| formula | symmetry | case | expt. | method | result |
|---|---|---|---|---|---|
| ordered ZnSe₀.₅Te₀.₅ | Pm | neutral vacant Zn site (site 1 of 6), cell size N_atoms = 24 | - | PBEsol | mean outward shift of the defect site's first shell of neighbours -0.153 Å; largest shift of a host atom 0.238 Å |
| Hf2ZrSe3Te3 | P3m1 | - | - | r²SCAN+D3(BJ) | energy of formation -1.28 eV per atom |
| B2 BeCo | - | (110) surface plane, film thickness 5.5 Å | - | PBEsol | density of states within about 0.2 eV of the Fermi level 1.121 states/eV per atom; spin polarisation near the Fermi level -59.26 %; largest spin moment on one atom 0.891 μB |
| Ba₂PCl | R3̄m | (112̄0) surface plane, film thickness 4.6 Å | - | PBEsol | surface energy 0.51 J/m² |
| rhombohedral LaAlO3 | R-3c | (11-20) surface, 5.4 Å film | - | PBE+D3 | electron affinity 2.04 eV |
| EuGe2-type CaSi₂ | - | - | volume 22.25 Å³/atom (diffraction) | PET-OMAD-S (machine-learned potential) | volume 20.7 Å³ per atom |
| Cd₃SeTe₂ | Imm2 | - | - | r²SCAN+D4 | calculated band gap 0.94 eV |
| FePbGeTaO₆ | F4̄3m | - | - | BLYP | net moment 0.50 μB per atom |